DFT (r2SCAN) predicts that CrB-type CaSi has a formation energy of -0.6 eV/atom. In experiments on it, the formation enthalpy is -99.21 kJ/mol (powder, 298 K, Knudsen effusion mass spectrometry and microbalance).

r2SCAN+rVV10 predicts that a (0001)-oriented surface of Ag₃K₃As₂ (R3̄m) has a semilocal ionisation energy of 2.63 eV and a semilocal electron affinity of 1.34 eV.

DFT-PBE gives a (001)-oriented surface of PdBaLiGe (P2₁/m) a work function of 1.9 eV.

DFT-PBE gives Au₃PS₄ (Pmn2₁) a calculated least direct gap of 1.26 eV.

PBEsol predicts that SiO2: α-quartz with 1 B, 2 O and 1 H added, structure bd529b has an energy from the start of -0.02 eV.

DFT (r2SCAN) predicts that Mg₃Gd (Fm3̄m) has a volume of 25 Å³/atom. As measured, it has a volume of 24.41 Å³/atom (diffraction).

DFT (LDA) gives GaCuLaGe₂ (I4mm) a magnetic moment of 0.0 μB/atom.

DFT (r2SCAN) predicts that SiC: 4H-SiC with 2 C, 1 F and 1 N added, in charge state +1, structure a51269 has an energy from the start of -5.88 eV.